Compound  Space group  Case  Method  Result  experiment
ZrTaN  #129  -  DFT (r2SCAN)  volume per atom 14.2 Å³/atom  -
Sr4SiAs4  P-43n  -  r2SCAN+rVV10  E_form -1.24 eV per atom  -
hexagonal MnNiGa  P63/mmc  -  DFT (r2SCAN)  E_form -0.37 eV per atom  -
SrAl4O7  C2/c  -  DFT (r2SCAN)  volume per atom 13.1 Å³/atom  volume 13.03 Å³/atom (diffraction)
CaSc2Cu4Si4  #71  -  DFT (r2SCAN)  net spin moment 0.00 μB per atom  -
Ba2SrIn2O6  #139  -  G0W0@r2SCAN (with r2SCAN's spin-orbit coupling added)  calculated direct bandgap E_g,dir (G0W0 with SOC) 3.31 eV; lowest direct bandgap relative to the fundamental bandgap (one-shot GW with spin-orbit interaction) 0.70 eV  -
LiYI4  #10  -  r2SCAN+D4  calculated band gap E_g 2.54 eV  -
ZnSnAs2  #160  -  r2SCAN+rVV10  shear modulus G 33 GPa; E-modulus 83 GPa  ZnSnAs2 (I-42d): Young's modulus 98 GPa
SiP2O7  P63/m  -  r2SCAN+rVV10  hole polaron level depth (ε_pol − E_VBM) 2.36 eV; E_ST(h⁺) 0.846 eV  -
(0001) NaAcS2 surface  #166  -  DFT (r2SCAN)  surface energy 0.39 J/m2  -
(10-11) LaHf2N3 surface  #164  -  DFT (r2SCAN)  work function φ 2.34 eV  -
LiNi2P2  I4/mmm  (103) surface, no spin  DFT (r2SCAN)  work function φ 4.48 eV  -